Computed values

Compound & Symmetry & Theory & Result & experimental value \\
\hline
NaOH·4H2O & Imm2, orthorhombic & r2SCAN+rVV10 & E_f -1.15 eV atom⁻¹ & - \\
LaY6Pd3 & P6_3mc, hexagonal & PBE & E_f -0.53 eV atom⁻¹ & - \\
GdYIr3Ga & R3m & r²SCAN & E_f -0.87 eV atom⁻¹ & - \\
GdNi5 & P6/mmm, hexagonal & r²SCAN & volume per atom 13.3 Å³/atom & volume = 13.76 Å³/atom (diffraction) \\
KTl2OsO6 & C2/m, monoclinic & rev-vdW-DF2 & volume per atom 18.7 Å³/atom & - \\
Ba2NiH6 & Cmce, orthorhombic & r²SCAN & E_f -0.51 eV atom⁻¹ & - \\
BaNi4Si4 & I4/m, tetragonal & r²SCAN & total magnetic moment per atom 0.00 μB per atom & - \\
BaSO4 & I4/mmm, tetragonal & HSE06 & volume per atom 47.8 Å³/atom & BaSO4 (Pnma): volume = 14.45 Å³/atom (diffraction) \\